half-Heusler TaPtGa by r2SCAN → CBM effective mass 0.22 m₀
CuAu-ordered InGaP2 by GFN1-xTB (tight binding) → E_mix (ref. InP and GaP, both F-43m) -126.9 meV atom⁻¹
KLuO2 (space group P63/mmc) by PBEsol → softest optical mode frequency at q = 0 (negative if unstable) 40.91 cm-1, relative permittivity εr (electronic contribution, averaged over directions) 3.747, mean κ_lat (T = 300 K) 10.34 W m⁻¹ K⁻¹, lattice contribution to the thermal conductivity normal to the c axis at 300 K 13.39 W m⁻¹ K⁻¹, c-axis component of the lattice thermal conductivity tensor at 300 K 4.217 W m⁻¹ K⁻¹, average lattice thermal conductivity of the isotopically pure crystal at 300 K 10.40 W m⁻¹ K⁻¹
MgZn5Y4Mn2 (space group I4mm) by AM05 → density of states N(E) averaged over approximately EF ± 0.4 eV 0.833 states/eV per atom, spin polarization near the Fermi level -19.08 %, largest on-site spin moment 3.479 Bohr magnetons
HfTe2 (space group P63mc), +1% equibiaxial strain in (0001) by rVV10 → softest optical mode frequency at q = 0 (negative if unstable) 16.50 cm-1
Na2LiTl2Br5 (space group C2/m) by PET-MAD-S 1.6 (machine-learned potential) → Debye temperature ΘD from the average sound velocity 141.9 K
Ba3PbSn2O9 (space group P-3m1) by optB86b-vdW → density of states N(E) averaged over approximately EF ± 0.4 eV 0.333 states/eV per atom
Mo2Si3C5 (space group R3m) by PET-OMat-S (machine-learned potential) → softest optical mode frequency at q = 0 (negative if unstable) 61.13 cm-1
SrPtCuZn (space group R3m), uniaxial [1-100] strain of +1.6% by HSE06 → theoretical energy gap 0.00 eV
AgPCO (space group P21/m) by LDA → hole conductivity effective mass (directional harmonic mean) 0.398 m₀, GH 6.75 GPa, isotropic Young's modulus in the Voigt–Reuss–Hill (VRH) scheme 17.67 GPa, polycrystalline Poisson's ratio ν (Hill average) 0.310
AgLiIn2Se4 (space group I-4) by r2SCAN → softest optical mode frequency at q = 0 (negative if unstable) 40.67 cm-1
BeCdO2 (space group P-4m2) by HSE06 → theoretical energy gap 2.47 eV
Sr2CaInN3 (space group P4/mmm) by HSE06 → theoretical energy gap 0.00 eV
CaIn2O4 (space group Cmcm) by SevenNet-l3i5+D3(BJ) (machine-learned potential) → ΔEf -2.09 eV per atom
LiSnN (space group P63mc), lattice parameters set to LiGeN values by HSE06 → theoretical energy gap 0.83 eV
BaSr2CaSe4 (space group P2/m) by rev-vdW-DF2 → bulk modulus 43 GPa
metacinnabar (HgS) by HSE06 → theoretical energy gap 0.21 eV [experiment: HgS (F-43m): optical gap 0.54 eV (film, absorption edge from transmission and reflection)]
Na2MgCl4 (space group Cmmm) by PET-OMat-S+D3(BJ) (machine-learned potential) → atomic volume 23.5 A^3/atom
BaSr2NiO4 (space group C2/c), P = 7.5 GPa by rev-vdW-DF2 → net magnetization 0.25 Bohr magnetons per atom
SrCuSi (space group I41md) by PET-MAD-S 1.6 (machine-learned potential) → ΔEf -0.36 eV per atom
Mg2SeTe (space group P3m1), +4.5% [0001]/[1-100] shear strain by HSE06 → theoretical energy gap 2.61 eV
Ga6N2P3As (space group P3m1), +1% biaxial strain in the (0001) plane by r2SCAN+rVV10+SOC → theoretical energy gap 0.00 eV
Pt3Cd (space group P4/mmm) by LDA → atomic volume 15.4 A^3/atom
RbKNaSb (space group F-43m) by MACE-MPA-0 (machine-learned potential) → longitudinal sound speed in the polycrystalline material 2.459 km s⁻¹, polycrystalline shear wave velocity 1.237 km s⁻¹, Debye temperature ΘD from the average sound velocity 126.8 K
LaCu2Si (space group R-3m) by PBEsol → softest optical mode frequency at q = 0 (negative if unstable) 111.8 cm-1
AgTlGeF6 (space group P312) by PBEsol → softest optical mode frequency at q = 0 (negative if unstable) 15.47 cm-1, relative permittivity εr (electronic contribution, averaged over directions) 2.485, static refractive index n(0) averaged over directions 1.576, linear birefringence (e-ray index minus o-ray index) -0.032
TaNbPt8 (space group P4/m) by HSEsol+SOC → atomic volume 15.1 A^3/atom
Sn5Ge2Pb3 (space group Imm2) by HISS → density of states N(E) averaged over approximately EF ± 0.2 eV 0.121 states/eV per atom
Sr2RuHgO6 (space group C2/m), lattice parameters set to Sr2RuZnO6 values by r2SCAN (remark: without LO-TO splitting) → maximum zone-center phonon frequency (no LO-TO splitting) 729 cm-1
Zr4AlC2As (space group P-6m2) by SG4 → density of states N(E) averaged over approximately EF ± 0.2 eV 0.511 states/eV per atom
Sc4Ru3Ir (space group Im-3m) by PET-OMAD-S (machine-learned potential) → GH 60.44 GPa, isotropic Young's modulus in the Voigt–Reuss–Hill (VRH) scheme 159.4 GPa, frequency of the highest optical mode at Γ in the computed cell 280.6 cm-1, E_mix (ref. ScIr and ScRu, both Pm-3m) -24.16 meV atom⁻¹, polycrystalline Poisson's ratio ν (Hill average) 0.319, longitudinal sound speed in the polycrystalline material 5.079 km s⁻¹
SnSi3 (space group P3m1), at 1 GPa by r2SCAN (remark: doubtful: the gap is so narrow that the bands may be crossed or inverted) → theoretical energy gap 0.12 eV